Within optB88-vdW, GeSn₃S₅Se₃ [No. 6] is found to have a hole mass (harmonic mean over directions) of 0.665 m_e.

Within DFT-PBE, NbP [I41md] (+2% biaxial strain in the (001) plane) is found to have a volume of 16.3 Å³ per atom.

Within EAM (force field), full-Heusler Co₂FeAl (+1.5% uniaxial deformation along [001]) is found to have a volume of 12.2 Å³ per atom.

Within DFT-PBEsol, ordered Cd₀.₇₅Zn₀.₂₅Se [No. 7] is found to have a volume of 26.7 Å³ per atom.

Re2HgGa [P4/mmm] was studied in PET-OMat-S (machine-learned potential) (remark: without LO-TO splitting), where its highest zone-center phonon equals 254 cm⁻¹.

Within DFT-PBE, EuGe2-type barium disilicide ((0001) plane strained biaxially by -3%) is found to have a lowest optical phonon at the zone centre (negative if imaginary) of 135.8 cm⁻¹.

Ga₅AlSb₆ [No. 8] was studied in SevenNet-0 (machine-learned potential), where its volume equals 30.1 Å³ per atom.

Li2CdPb [Fm-3m] was studied in DFT-PBEsol, where its formation energy equals -0.29 eV per atom.

Within r2SCAN+D3(BJ), ordered WSe₀.₂₅S₁.₇₅ [No. 8] is found to have a lattice constant a of 25.60 Å, a lattice constant b of 3.185 Å, a lattice constant c of 5.513 Å, a density of 7.857 g/cm³, a mean distance to the nearest neighbour of 2.414 Å and a β of the conventional cell of 102.4 °.

Within PBE+D3(BJ), MoAsF [No. 160] (+2.25% uniaxial deformation along [11̄00]) is found to have a volume of 16.1 Å³ per atom.

Within DFT-PBE, ScAlN2 [P3m1] (at 8 GPa) is found to have a change in volume of -4.634 %.

Within DFT-r2SCAN, L12 trinickel silicide (external pressure of 2.5 GPa) is found to have a mean Fermi velocity of 1.736 10⁵ m/s.

bcc niobium was studied in r2SCAN+D3(BJ), where its volume equals 17.7 Å³ per atom. Measurements on it find a volume of 18.56 Å³/atom (diffraction).

Within rigid-ion Morse (force field), BaSrZrSnO₆ [No. 216] ((001) plane strained biaxially by +1%) is found to have an energy relative to the unstrained cell of 3.036 meV/atom and a mean in-plane stress, positive in tension of 3.355 GPa.

Within DFT-PBE, Cr₂CoGa [No. 225] (external pressure of 1.5 GPa) is found to have a lattice constant a of 5.891 Å, a density of 7.559 g/cm³, a mean distance to the nearest neighbour of 2.551 Å, a shortest distance from Co to its first shell of neighbours of 2.551 Å, a longest distance from Co to its first shell of neighbours of 2.551 Å and a change in volume of -0.953 %.

Within Stillinger-Weber (force field), Cd₅HgSe₆ [No. 8] (uniaxial strain ∥ [100]: +2.4%, transverse dimensions constant) is found to have an energy relative to the unstrained cell of 4.521 meV/atom and a uniaxial stress, positive in tension of 2.126 GPa.